First-principles data

According to r2SCAN meta-GGA, Ba7Sc(BO3)6 in R-3 has a net spin moment of 0.03 μB/atom.

At the r²SCAN with spin–orbit coupling level, orthorhombic LaSi3N5 in P212121 shows a r²SCAN energy gap with spin-orbit interaction of 3.70 eV. When it is measured, the optical gap is 4.5 eV (as the onset of absorption, at an unstated temperature, by diffuse reflectance).

According to r²SCAN+rVV10, monoclinic Mn2Se3S in Pm has a stiffness coefficient c44 of 11.8 GPa, a stiffness coefficient c55 of 11.2 GPa, a stiffness coefficient c66 of 45.3 GPa, a stiffness coefficient c15 of 6.0 GPa, a stiffness coefficient c25 of -5.9 GPa and a stiffness coefficient c35 of 0.0 GPa.

According to r2SCAN meta-GGA, triclinic FeRu4Ir7 in P-1 has a calculated band-gap energy of 0.00 eV.

According to r²SCAN+rVV10 shifted to the HSE06 gap, trigonal RbGaZrBr6 in P-31c has a RI (long-wavelength limit) of 2.00, an optical dielectric constant of 4.00, a n at 589 nm of 2.18, a double refraction at long wavelengths of 0.161, a refractive-index anisotropy at 589 nm of 0.308 and an Abbe number of 4.7.

According to r2SCAN meta-GGA, orthorhombic Zr5Si2Se2 in Cmce has a formation energy per atom of -1.16 eV per atom.

At the r2SCAN meta-GGA level, tetragonal V3FeRu2 in P4/mmm shows a formation energy per atom of -0.23 eV per atom.

At the r2SCAN meta-GGA level, GaV4Te4Se4 in F-43m shows a bulk modulus K of 52 GPa.

According to r²SCAN+U+rVV10, TiCl3 in P31 has a conduction-band effective mass of 14.00 m_e.

At the r2SCAN meta-GGA level, tetragonal CaCu2Al2 in I4/mmm shows an Im ε_inter at ħω = 3 eV of 6.1 and an Im ε_inter at ħω = 5 eV of 5.7.

At the HSE06 hybrid DFT level, Na2PrHoS4 in P2/m (remark: 4f levels left out) shows a calculated band-gap energy of 3.08 eV.

At the r2SCAN meta-GGA level, CaPt2Al3 in C2/m shows a color coordinate L* of 86, a CIELAB a* (+ red, − green) of -2, a b* value of 17 and a C* value in CIELAB color space of 17.